DFT results

At the DFT (PBEsol) level, BaInAl (I4/mmm) shows a volume per atom of 30.3 Å^3/atom.
According to r2SCAN meta-GGA, fluorite CeO₂ has a volume per atom of 13.4 Å^3/atom. Measurements on CeO2 (Fm-3m) find a volume of 13.19 Å³/atom (295 K, diffraction).
According to MS-B86bl, GdScO2 (R-3m) has a volume per atom of 17.7 Å^3/atom.
At the r²SCAN+D3(BJ) level, LaLuO₃ (P6̄m2) shows a volume per atom of 19.8 Å^3/atom.
According to r2SCAN meta-GGA, TaVNi₆ (Cmmm) has a volume per atom of 11.5 Å^3/atom.
At the PET-MAD-S 1.6 (machine-learned potential) level, NbV₂C₂ (R3̄m) shows a volume per atom of 11.1 Å^3/atom.
According to HSE06 hybrid DFT, Ca₂HfZrP₄ (P2/m) has a volume per atom of 21.0 Å^3/atom.
At the optB88-vdW level, Mg3Zn2Se5 (I-4m2) (+2% uniaxial strain along [110]) shows a volume per atom of 25.5 Å^3/atom.